{"compound": "trigonal InGa2AlSe4", "space_group": "P3m1", "system": "(0001) in-plane biaxial strain of -1%", "method": "PET-MAD-S 1.6+D3(BJ) (machine-learned potential)", "strain energy [meV/atom]": 1.831, "average in-plane stress (tensile positive) [GPa]": -1.168}
{"compound": "monoclinic Mg5Zn2O7", "space_group": "C2/m", "system": "under uniaxial strain of +4.5% in the [010] direction, other dimensions fixed", "method": "DFT-r2SCAN", "mean nearest-neighbour distance [Å]": 2.101, "minimum first-shell distance around O [Å]": 2.094, "first-shell O bond distance (max.) [Å]": 2.206}
{"compound": "ZrTa4C5", "space_group": "R-3m", "system": "+1.5% biaxial strain in the (0001) plane", "method": "DFT-PBEsol", "electronic density of states near the Fermi level (within about 0.2 eV) [states/eV per atom]": 0.277, "strain energy [meV/atom]": 8.932, "average in-plane stress (tensile positive) [GPa]": 8.712}
{"compound": "rhombohedral Au2InSnSb2", "space_group": "R3m", "system": "under uniaxial strain of +1.5% in the [0001] direction, other dimensions fixed", "method": "DFT-PBE", "mean nearest-neighbour distance [Å]": 2.914, "minimum first-shell distance around Sn [Å]": 2.889, "first-shell Sn bond distance (max.) [Å]": 3.446}
{"compound": "InBAs2", "space_group": "R3", "method": "r2SCAN+D3(BJ)", "remark": "doubtful: it includes the strain energy of another functional's geometry", "formation enthalpy [eV per atom]": 0.28}
{"compound": "orthorhombic PbSiGe2", "space_group": "Pmm2", "system": "uniaxial strain ε = +1.5% along [100]", "method": "LAK", "remark": "doubtful", "electronic density of states near the Fermi level (within about 0.2 eV) [states/eV per atom]": 0.042}
{"compound": "CuPt-ordered In2AsSb", "space_group": "R3m", "method": "PET-MAD-S 1.6 (machine-learned potential)", "formation enthalpy [eV per atom]": -0.28}
{"compound": "monoclinic Cu2CoO3", "space_group": "P21/m", "method": "PBE+U", "magnetic moment [μ_B/atom]": 0.00}
{"compound": "tetragonal Hf2CN", "space_group": "P4/mmm", "method": "DFT-r2SCAN", "electronic density of states near the Fermi level (within about 0.2 eV) [states/eV per atom]": 0.207, "mean magnitude of the group velocity on the Fermi surface [10⁵ m/s]": 9.527}
{"compound": "monoclinic MgCd2SeTe2", "space_group": "Cm", "system": "uniaxial strain ε = +3% along [010]", "method": "DFT-PBEsol", "remark": "doubtful", "⟨ε∞⟩": 7.369, "direction-averaged n(0)": 2.715}
{"compound": "tetragonal RbLuV2O7", "space_group": "P4/mmm", "method": "PBE+U", "largest atomic spin magnetic moment [μ_B]": 0.000}
{"compound": "WMoB", "space_group": "P3m1", "method": "DFT-PBEsol", "density [g cm⁻³]": 12.68, "mean nearest-neighbour distance [Å]": 2.154, "cell length a [Å]": 3.059, "c-axis length [Å]": 4.694, "B-site bond length averaged over the 6 nearest neighbours [Å]": 2.156}
{"compound": "face-centered cubic gold", "expt.": "volume = 16.96 Å³/atom (diffraction)", "method": "DFT-PBEsol", "average volume per atom [Å³ per atom]": 17.0}
{"compound": "cubic copper (Cu)", "space_group": "Fm-3m", "system": "uniaxial strain ε = +3% along [111]", "expt.": "unstrained Cu (Fm-3m): volume = 11.81 Å³/atom (diffraction)", "method": "PW91", "average volume per atom [Å³ per atom]": 12.0}
{"compound": "hexagonal Li7Mg", "space_group": "P-6m2", "method": "PET-OMat-S (machine-learned potential)", "average volume per atom [Å³ per atom]": 20.1}
{"compound": "tetragonal PbZn2PSb", "space_group": "P4mm", "system": "using the PbZn2PAs cell parameters", "method": "SCAN", "calculated energy band gap [eV]": 0.00}
{"compound": "tetragonal ordered Sn0.25Si0.25Ge0.5", "space_group": "P-4m2", "method": "DFT (LDA)", "average volume per atom [Å³ per atom]": 24.5}
{"compound": "CoSbS", "space_group": "P213", "expt.": "CoSbS (Pbca): band gap = 0.62 eV (single crystal, 10 K, absorption edge in optical conductivity)", "method": "GLLB-SC", "calculated energy band gap [eV]": 0.80}
{"compound": "alpha-germanium(IV) nitride", "method": "MACE-MPA-0 (machine-learned potential)", "second-order elastic constant C44 [GPa]": 73.43}
{"compound": "monoclinic In4N3F3", "space_group": "C2", "method": "DFT-PBEsol", "remark": "doubtful", "electronic density of states near the Fermi level (within about 0.2 eV) [states/eV per atom]": 0.012}
{"compound": "rhombohedral Bi2RuFeO6", "space_group": "R3", "method": "SevenNet-l3i5 (machine-learned potential)", "remark": "without LO-TO splitting", "highest phonon wavenumber at q = 0 (without LO–TO splitting) [cm-1]": 527}
{"compound": "tetragonal In3O4Cl", "space_group": "P4/mmm", "method": "DFT-PBE", "average volume per atom [Å³ per atom]": 16.4}
{"compound": "Ba2ZrTiO6", "space_group": "Amm2", "method": "PBE+U", "remark": "doubtful", "hole effective mass mh* harmonically averaged over directions [m0]": 1.198}
{"compound": "hexagonal In2PBr", "space_group": "P-6m2", "method": "rev-vdW-DF2", "density [g cm⁻³]": 4.030, "mean nearest-neighbour distance [Å]": 2.731, "cell length a [Å]": 4.181, "c-axis length [Å]": 18.54, "Br-site bond length averaged over the 3 nearest neighbours [Å]": 2.972}
{"compound": "monoclinic AgZn2InSe4", "space_group": "Cm", "method": "DFT-r2SCAN", "average volume per atom [Å³ per atom]": 25.3}
{"compound": "monoclinic Pb3CdSe4", "space_group": "C2/m", "system": "(100) in-plane biaxial strain of +3%", "method": "DFT-r2SCAN", "electron effective mass [m0]": 0.22}
{"compound": "monoclinic HfTiV2O8", "space_group": "Pm", "system": "(001) in-plane biaxial strain of -2%", "method": "DFT-PBEsol", "first-shell Hf bond distance (max.) [Å]": 2.105}
{"compound": "MgZnO2", "space_group": "P3m1", "system": "-1% uniaxial strain along [1-100]", "expt.": "Mg0.5Zn0.5O (alloy): band gap = 4.5 eV (film)", "method": "HSE06@PBE", "calculated energy band gap [eV]": 3.45}
{"compound": "Ge7Si", "space_group": "Pmm2", "system": "+3% biaxial strain in the (100) plane", "method": "GFN1-xTB (tight binding)", "strain energy [meV/atom]": 16.42, "average in-plane stress (tensile positive) [GPa]": 3.537}
{"compound": "beta-silicon nitride", "system": "initial structure: P63", "method": "r2SCAN+D4", "remark": "doubtful: it includes the strain energy of another functional's geometry", "energy relative to the P63/m phase [meV/atom]": 0.02}
{"compound": "InGaO3", "space_group": "Cm", "system": "-1.5% biaxial strain in the (100) plane", "method": "DFT-PBE", "first-shell Ga bond distance (max.) [Å]": 2.153, "εzz (z normal to the (100) plane) [%]": 2.659}
{"compound": "orthorhombic ZrFe6Si6", "space_group": "Cmmm", "system": "uniaxial strain ε = +1.5% along [1-100]", "method": "DFT-PBE", "remark": "doubtful", "electronic density of states near the Fermi level (within about 0.4 eV) [states/eV per atom]": 0.820, "largest atomic spin magnetic moment [μ_B]": 1.411, "strain energy [meV/atom]": 2.414, "σ_uniaxial (tensile > 0) [GPa]": 4.021}